Crystal & Space group & Case & Functional & Remark & Result & experimental value \\
\hline
HfTiSe2Te2 & Pm & sheet, 1 layer & rev-vdW-DF2 & - & DOS within ~0.2 eV of E$_{F}$ 0.325 states/eV per atom & - \\
SnSiO4 & Cmmm & neutral Si vacancy, under +0.8% of biaxial strain in the (001) plane ({001} on the underlying tetragonal axes), 24-atom cell & rSCAN & - & net spin magnetisation per cell 4 μB; largest atomic spin magnetic moment 0.548 μB & - \\
BiSb$_{3}$Te$_{6}$ & No. 8 & - & HSE03 & - & computed energy gap between occupied and unoccupied states 0.134 eV & - \\
barium strontium silver arsenide (BaSrAg$_{4}$As$_{4}$) & No. 141 & - & AM05 & doubtful: it includes the strain energy of another functional's geometry & energy relative to the composition-weighted average of BaAg$_{2}$As$_{2}$ and SrAg$_{2}$As$_{2}$ in their I4/mmm forms 4.562 meV per atom & - \\
B8 MgTe & - & (10$\bar{1}$0) slab, 10.9 Å slab & DFT-HSE06 & - & computed energy band gap 2.1 eV & bulk MgTe (phase not stated): band gap 3.5 eV (approximate) \\
rutile TiO2 & P42/mnm & (110) surface, 9.9 Å film & PET-OMAD-S+D3(BJ) (machine-learned potential) & - & γ$_{surf}$ 1.3 J/m2 & TiO2 (rutile, P42/mnm): mean surface energy 2.2 J/m² (calorimetry) \\
Ti$_{2}$N$_{2}$O & No. 36 & (010) slab, 9.0 Å slab & DFT-PBEsol & - & γ$_{surf}$ 1.4 J/m2 & - \\
rhombohedral Sb & - & (0001) slab, 7.4 Å slab & DFT (LDA) & doubtful: the k-mesh, or the interpolation on it, may be too coarse & DOS within ~0.2 eV of E$_{F}$ 0.099 states/eV per atom & - \\
MgSc$_{2}$GeO$_{6}$ & No. 14 & (010) slab, 10.6 Å slab & rigid-ion Morse (force field) & - & γ$_{surf}$ 1.8 J/m2 & - \\
SnSiGe$_{2}$ & No. 156 & (11$\bar{2}$0) slab, film thickness: 4.1 Å, termination: H & DFT-PBEsol & - & surface formation energy with respect to the bulk and H$_{2}$ molecules 0.284 J/m2 & - \\
Se & Pm-3m & - & PBEsol+D3(BJ) & - & bulk modulus B$_{0}$ 89 GPa & Se (P3121): bulk modulus 8.3 GPa (298 K) \\
Cd$_{2}$Ag$_{2}$AsPO$_{8}$ & No. 38 & - & MACE-MPA-0 (machine-learned potential) & - & volume 14 A^3/atom & - \\
In3TeSeS & Cm & two-dimensional crystal, 2 layers thick & DFT-HSE06 & doubtful & electron affinity 4.2 eV & - \\
zirconium oxide (ZrO$_{2}$) & No. 29 & (100) slab, 10.5 Å slab & HSE06@PBE & - & valence band maximum below the vacuum level 8.5 eV & - \\
hexagonal close-packed Zn & - & (0001) slab, 7.0 Å slab & revPBE & doubtful: the k-mesh, or the interpolation on it, may be too coarse & DOS within ~0.2 eV of E$_{F}$ 0.255 states/eV per atom & - \\
orthorhombic GeSe & - & 2D sheet, thickness of 2 layers & optB88-vdW & - & valence band maximum below the vacuum level 4.8 eV & GeSe (orthorhombic (GeS-type, Pnma)): ionisation energy 5.47 eV (photoemission) \\
iron cobalt nickel boride (Fe$_{2}$CoNiB$_{2}$) & No. 42 & - & DFT-r2SCAN & - & net magnetic moment μ 1.0 μ_B/atom & - \\
wurtzite GaAs & No. 186 & (11$\bar{2}$0) slab, 8.1 Å slab & PBE0@PBE & - & valence band maximum below the vacuum level 5.9 eV & GaAs (F-43m): ionisation energy 5.56 eV \\
Janus SnSSe & - & 2D sheet, thickness of 2 layers & HSE06@PBE & doubtful & valence band maximum below the vacuum level 6.3 eV & - \\
tungsten ruthenium nitride (WRuN) & No. 129 & (100) slab, 5.7 Å slab & vdW-DF-C09 & doubtful: the cells may differ in a second way, such as a distortion that only some of them made, so their differences needn't come from the stated change & DOS within ~0.2 eV of E$_{F}$ 0.870 states/eV per atom & - \\
HgSiN$_{2}$ & No. 160 & indium atom occupying a silicon lattice site ($\mathrm{In_{Si}}$), 1-in-7 replacement & SCAN & doubtful: it includes the strain energy of another functional's geometry & substitution energy E$_{sub}$ 1.0 eV & - \\
Si$_{3}$H & - & antimony atom occupying a silicon lattice site ($\mathrm{Sb_{Si}}$) (site 2 of 3) in a sheet, 1-in-24 replacement & DFT-PBEsol & doubtful & work function 3.5 eV & - \\
CoMn intermetallic & No. 166 & (10$\bar{1}$0) slab, 4.9 Å slab & DFT-PBEsol & doubtful & mean distance to the closest neighbouring atom 2.327 Å; slab thickness between the outermost nuclei 3.990 Å; separation of the closest pair of atoms 2.302 Å & - \\
2H-CuInO$_{2}$ & No. 194 & (11$\bar{2}$0) slab, 4.9 Å slab & DFT (LDA) & - & electron affinity 4.6 eV & - \\